[HSE] HfV4W (#216) (remark: without LO-TO splitting): highest optical phonon frequency at Γ = 321 cm⁻¹
[MACE-MPA-0 (machine-learned potential)] ZnTi (#187): atomic volume = 16.3 A^3/atom
[PET-OMat-S+D3(BJ) (machine-learned potential)] lithium iodide (#164): atomic volume = 30.6 A^3/atom [experiment: LiI (Fm-3m): volume = 27.00 Å³/atom (diffraction)]
[rMS-RPBEl] Rb2Li2ThO4 (#12), ε_biax = +0.75% in the (010) plane: atomic volume = 17.3 A^3/atom
[r²SCAN+SOC] Sr4ZrPb3O12 (#2), ε_biax = -1.6% in the (010) plane: strain energy = 5.463 meV per atom, average in-plane stress (tensile positive) = -3.852 GPa
[LDA] ordered MgSe0.25Te0.75 (#121): atomic volume = 30.6 A^3/atom
[r²SCAN] CsO4I (I41/amd): atomic volume = 22.1 A^3/atom [experiment: CsO4I (Pnma): volume = 21.20 Å³/atom (diffraction)]
[GGA-PBEsol] Bi3FeO (Pm-3m) (remark: not the ground state): density of states within about 0.2 eV of the Fermi energy = 1.401 states/eV per atom, maximum local spin moment = 3.065 μ_B
[r²SCAN] Cs2LiGaCl6 (#164): lowest optical phonon frequency at Γ (imaginary shown as negative) = 40.14 cm⁻¹, one-third of the trace of the high-frequency dielectric tensor = 2.784, isotropically averaged refractive index n(λ → ∞) = 1.669, birefringence (ne − no) = 0.005
[GGA-PBEsol] CuBiSe2 (#160): atomic volume = 26.6 A^3/atom
[WC] ordered MgAs0.5P1.5 (#5) (remark: doubtful: it includes the strain energy of another functional's geometry): formation enthalpy = -0.37 eV atom⁻¹
[r²SCAN+D4] RbAlS2 (#15): εs = 7.0